At the r2SCAN level, Cu2In in Cmcm shows an average volume per atom of 15 A^3/atom.

According to r2SCAN, Nb4Co3Ir in I4/mmm has an average volume per atom of 14 A^3/atom.

At the HSE06 level, CdIn2GeSb2As2 in Fmm2 shows an average volume per atom of 30 A^3/atom.

According to r2SCAN, Al2CO in R-3m (under 3 GPa pressure) has an average volume per atom of 10 A^3/atom.

At the r2SCAN level, NiCuAl2 in I-4m2 shows an average volume per atom of 12 A^3/atom.

At the r2SCAN+D3(BJ)-ATM level, SnH4 in C2/c (under 1 GPa pressure) shows an average volume per atom of 13 A^3/atom.

At the HISS level, Nb3WMo4 in P4/mmm shows an average volume per atom of 16 A^3/atom.

At the r2SCAN level, Ta3Sc2Zn in P4/mmm shows an average volume per atom of 19 A^3/atom.

At the rSCAN level, Al4P3As in P-4m2 (+1% biaxial strain in the (001) plane) shows an average volume per atom of 21 A^3/atom.

At the r2SCAN level, WRuN in C2/m shows an average volume per atom of 11 A^3/atom.

According to PET-OMat-S (machine-learned potential), Rb3Bi3Te2SSe3 in Cm has an average volume per atom of 35 A^3/atom.

According to PET-MAD-S 1.6 (machine-learned potential), Ra2TeF2 in I4/mmm has an average volume per atom of 31 A^3/atom.

At the r2SCAN level, CSi9 in I-4 shows an average volume per atom of 18 A^3/atom.

At the HSE06 level, NiSnF6 in R-3 (at 10 GPa) shows an average volume per atom of 11 A^3/atom. Measurements on NiSnF6 (R-3) at ambient pressure find a volume of 13.18 Å³/atom (diffraction).

At the MACE-MPA-0 (machine-learned potential) level, Ca2RuN2 in I4/mmm shows an average volume per atom of 17 A^3/atom.

At the PBEsol level, CoPtNi2GeSi in P4mm shows an average volume per atom of 12 A^3/atom.

At the vdW-DF-cx level, Ga3PAs2 in I-4m2 ((001) plane strained biaxially by -1.2%) shows an average volume per atom of 22 A^3/atom.

According to r2SCAN, AgNiSb2 in P-3m1 has an average volume per atom of 21 A^3/atom.

According to r2SCAN, MgGa2SiO6 in I4/m has an average volume per atom of 10 A^3/atom.

According to PBEsol, Cd3Al2GaSb3Te3 in Cm has an average volume per atom of 31 A^3/atom.

At the rVV10 level, TiVB4 in P6/mmm shows an average volume per atom of 8 A^3/atom.

According to HSE06, K2AgNbO4 in I-4 has an average volume per atom of 20 A^3/atom.

According to r2SCAN+SOC, Al8P4As3Sb in P3m1 (-0.75% axial strain in the [11-20] direction) has an average volume per atom of 22 A^3/atom.

At the r2SCAN level, SnSi5C6 in P1 shows an average volume per atom of 12 A^3/atom.